Calculations on silicon carbide (SiC) (No. 25) with MS2 yield a density of states within about 0.2 eV of the Fermi level of 0.155 states/eV per atom. With PBEsol, we obtain for ordered In₀.₂Ga₀.₈Sb (No. 160) (+2% biaxial strain in the (0001) plane, other dimensions held) an energy relative to the unstrained cell of 7.898 meV/atom and a mean in-plane stress, positive in tension of 2.116 GPa. Calculations on trititanium aluminide (Ti₃Al) (No. 194) (-2.25% biaxial strain in the (0001) plane) with r²SCAN yield a lowest optical phonon at the zone centre (negative if imaginary) of 156.4 cm⁻¹. With HSE06, we obtain for a nanosheet of ordered Hf₀.₅Ti₀.₅STe₀.₂₅Se₀.₇₅ (+1.5% uniaxial strain along a shortest lattice vector) (remark: doubtful) an ionization energy of 5.84 eV. Calculations on lutetium cobalt germanide (LuCo₆Ge₆) (No. 191) with PBE yield a density of states within about 0.4 eV of the Fermi level of 0.713 states/eV per atom. With HSE06+D3(BJ)-ATM, we obtain for copper gallium scandium oxide (Cu₂GaScO₄) (No. 164) (on the lattice of Cu2GaAlO4) a theoretical smallest direct gap of 3.309 eV. Calculations on lithium germanide (Li₃Ge) (No. 225) with revPBE+D3(BJ) (remark: without LO-TO splitting) yield a top optical phonon of 447 cm-1. With HSE06@PBE, we obtain for GeSi₂N₄ (No. 160) a theoretical band gap of 3.87 eV. Calculations on potassium gold antimonide (K₃Au₃Sb₂) (No. 166) (-0.75% uniaxial strain along [0001]) with PBE yield a theoretical smallest direct gap of 1.076 eV. With rev-vdW-DF2, we obtain for PbCuO2 (P4/nmm) (+0.8% biaxial strain in the (001) plane) a strain normal to the (001) plane of -0.709 %. With PBE, we obtain for cadmium zinc oxide (CdZn₂O₃) (No. 44) (-0.75% biaxial strain in the (001) plane) a theoretical band gap of 0.16 eV. With PBEsol, we obtain for lanthanum manganese silicide (LaMnSi₂) (No. 63) (+2% biaxial strain in the (010) plane) a volume of 18.4 Å³/atom. When unstrained LaMnSi2 (Cmcm) is measured, the volume is 18.86 Å³/atom (293 K, diffraction). With PBEsol, we obtain for GST124 (GeSb₂Te₄) (No. 119) a volume of 31.0 Å³/atom. Calculations on WSeTe (P-6m2) (+0.5% biaxial strain in the (0001) plane) with rev-vdW-DF2 yield a lowest optical phonon at the zone centre (negative if imaginary) of 22.59 cm⁻¹. Calculations on NbP (I41md) with r²SCAN yield a shear modulus (Hill average) of 113.6 GPa, a Young's modulus (Hill average) of 285.5 GPa, an elastic constant C11 of 343.0 GPa, an elastic constant C12 of 152.4 GPa, an elastic constant C13 of 126.6 GPa and an elastic constant C33 of 278.0 GPa. In experiments on it, the C11 is 350 GPa (tetragonal non-centrosymmetric, single crystal, 77 K, ultrasound pulse-echo) and the C33 is 280 GPa (tetragonal, 1.8 K, ultrasound pulse-echo with density). With PBE+D3(BJ), we obtain for ordered W₀.₂₅Mo₀.₇₅Se₀.₂₅Te₁.₇₅ (No. 6) (+0.5% uniaxial strain along [100]) a theoretical band gap of 0.00 eV.